| compound | symmetry | system | theory | remark | highest optical phonon frequency at Γ [cm⁻¹] | observed |
|---|---|---|---|---|---|---|
| monoclinic Cl2Se2Th | #12 | ε_biax = +1.5% in the (001) plane | rVV10 | without LO-TO splitting | 263 | - |
| orthorhombic BeCd5S4Se2 | #25 | - | r²SCAN | without LO-TO splitting | 500 | - |
| cubic F6HfNb | #225 | - | SevenNet-l3i5 (machine-learned potential) | without LO-TO splitting | 561 | - |
| cubic indium niobate | #216 | lattice parameters set to YNbO4 values | SevenNet-0 (machine-learned potential) | without LO-TO splitting | 870 | unstrained InNbO4 (P2/c): highest zone-centre phonon 817 cm⁻¹ (powder, Raman spectroscopy) |
| monoclinic CsGaSe2 | #5 | - | GGA-PBEsol | without LO-TO splitting | 289 | - |
| cubic Cd2Si | #225 | - | HISS | without LO-TO splitting | 183 | - |
| CaYC4 | Cmmm | - | GGA-PBEsol | without LO-TO splitting | 1770 | - |
| hexagonal Al6CoSi2 | #189 | - | GGA-PBEsol | without LO-TO splitting | 383 | - |
| TiSSe | P63mc | - | rVV10 | without LO-TO splitting | 344 | - |
| tetragonal Al3MoTi4 | #123 | - | SevenNet-l3i5 (machine-learned potential) | without LO-TO splitting | 339 | - |
| trigonal silver aluminum diselenide | #156 | uniaxial strain ∥ [1-100]: -1.5% | CHGNet 0.3.0 (machine-learned potential) | without LO-TO splitting | 267 | - |
| hexagonal AgO2Sc | #194 | ε_biax = +0.5% in the (0001) plane | GGA-PBEsol | without LO-TO splitting | 670 | - |
| orthorhombic CN | #58 | ε_biax = -4.5% in the (010) plane | HISS | without LO-TO splitting | 1610 | unstrained CN (Pbca): highest zone-centre phonon 2340 cm⁻¹ (20 K, Raman spectroscopy) |
| Hf2Mo | Cmcm | +1% uniaxial strain along [010] | MACE-MPA-0 (machine-learned potential) | without LO-TO splitting | 148 | - |
| tetragonal AgBaMg2Zn | #107 | - | optPBE-vdW | without LO-TO splitting | 211 | - |
| tetragonal F6InK2Na | #87 | - | HSE | without LO-TO splitting | 507 | - |
| trigonal GaIn5Sb6 | #157 | - | PET-MAD-S 1.6 (machine-learned potential) | without LO-TO splitting | 196 | - |
| rhombohedral AgSe2Tl | #166 | - | HSE | without LO-TO splitting | 127 | - |
| trigonal HgMg2SSe2 | #156 | - | PET-MAD-S 1.6 (machine-learned potential) | without LO-TO splitting | 344 | - |
| cubic HfMoZn4 | #216 | - | GGA-PBEsol | without LO-TO splitting | 335 | - |
| tetragonal Cd2MgS2Se | #119 | - | GGA-PBEsol | without LO-TO splitting | 337 | - |
| monoclinic Hg2Se3TeZn2 | #8 | ε_biax = +1.2% in the (001) plane | GGA-PBEsol | without LO-TO splitting | 207 | - |
| GaO | Imm2 | - | r²SCAN | without LO-TO splitting | 645 | - |
| MAX-phase niobium gallium carbide | - | ε_biax = +1.5% in the (0001) plane | HSE | without LO-TO splitting | 650 | - |
| orthorhombic AgAu | #51 | lattice parameters set to PdAu values | GGA-PBEsol | without LO-TO splitting | 198 | - |
| tetragonal Hg4S2SeTe | #121 | - | PET-MAD-S 1.6 (machine-learned potential) | without LO-TO splitting | 247 | - |
| Ga4AlN2As3 | R3m | on the lattice of Ga4AlN2P3 | r²SCAN | without LO-TO splitting | 744 | - |
| monoclinic O8Sc3Y | #8 | - | GGA-PBEsol | without LO-TO splitting | 931 | - |
| hexagonal Pd5Sr | #191 | - | PET-OMat-S (machine-learned potential) | without LO-TO splitting | 232 | - |
| tetragonal AlAsGa2P2 | #119 | 4 GPa | GGA-PBEsol | without LO-TO splitting | 451 | - |
| hexagonal GeRhTi | #189 | - | GGA-PBEsol | without LO-TO splitting | 293 | - |
| tetragonal Ge2Ru2SrY | #99 | - | GGA-PBEsol | without LO-TO splitting | 261 | - |